Compound; Symmetry; System; Method; Remark; Result; lab value
GeS; -; sheet; PBE; doubtful: it relaxed to a cell whose proportions differ from the given one's by over 8%; IP 5.08 eV; -
SnSiO4; Cmmm; -1.2% biaxial strain in the (010) plane; revTPSS; -; "total energy per atom referenced to zero strain 7.778 meV per atom; mean biaxial stress (tension positive) -9.309 GPa"; -
BaSi2; P6/mmm; -1% uniaxial strain along [1-100]; MACE-MPA-0 (machine-learned potential); -; atomic volume 25.6 Å³ per atom; unstrained BaSi2 (P6/mmm): volume = 26.87 Å³/atom (diffraction)
HfZrSSe3; P3m1; -; PBE+D3(BJ); -; ΔEf -1.42 eV per atom; -
Mn3RhN; Pm-3m, No. 221; +3.6% biaxial strain in the (001) plane; PBEsol; doubtful; "average DOS within approximately ±0.2 eV of the Fermi level 1.428 states/eV per atom; total energy per atom referenced to zero strain 51.20 meV per atom; mean biaxial stress (tension positive) 20.98 GPa"; -
Mg2Cd3HgTe6; Cm; +3% biaxial strain in the (100) plane, other dimensions held; PBE; -; conduction-band effective mass 0.07 m_e; -
W4S7Se; P3m1, No. 156; +2.4% biaxial strain in the (0001) plane; GFN1-xTB (tight binding); -; "total energy per atom referenced to zero strain 13.87 meV per atom; mean biaxial stress (tension positive) 5.160 GPa"; -
KIr4O8; I4/m, No. 87; -; MACE-MPA-0 (machine-learned potential); -; atomic volume 12.6 Å³ per atom; volume = 12.23 Å³/atom (110 K, diffraction)
SiGe; P3m1, No. 156; +3.6% biaxial strain in the (0001) plane, other dimensions held; LAK; -; "total energy per atom referenced to zero strain 35.09 meV per atom; mean biaxial stress (tension positive) 6.481 GPa"; -
CdHgSTe; P3m1, No. 156; -; AM05; -; atomic volume 29.5 Å³ per atom; -
MnFeCo3Ni3; P-4m2, No. 115; -3% biaxial strain in the (001) plane; PBEsol; -; magnetization M 1.39 Bohr magnetons per atom; -
SiSn; P63mc, No. 186; -; LDA; -; "G_VRH 39.60 GPa; Young's modulus (Voigt–Reuss–Hill average) 98.93 GPa; elastic constant C11 124.1 GPa; elastic constant C12 40.88 GPa; elastic constant C13 29.40 GPa; elastic constant C33 143.8 GPa"; -
gadolinium oxide (Gd2O3); P-4m2, No. 115; -; rigid-ion Morse (force field); -; atomic volume 17.7 Å³ per atom; Gd2O3 (Ia-3): volume = 15.80 Å³/atom (293 K, diffraction)
Nb4CN3; Pmm2, No. 25; -; PBE; -; ΔEf -1.02 eV per atom; -
ZrTi2N3; I4/mmm, No. 139; -; PET-OMat-S (machine-learned potential); -; bulk modulus K 252 GPa; -
wurtzite gallium arsenide; P63mc, No. 186; -; GFN1-xTB (tight binding); -; "G_VRH 30.06 GPa; Young's modulus (Voigt–Reuss–Hill average) 76.48 GPa; relative energy vs. the sphalerite-type polymorph 4.75 meV per atom"; GaAs (F-43m): shear modulus = 48.7 GPa, Young's modulus = 123 GPa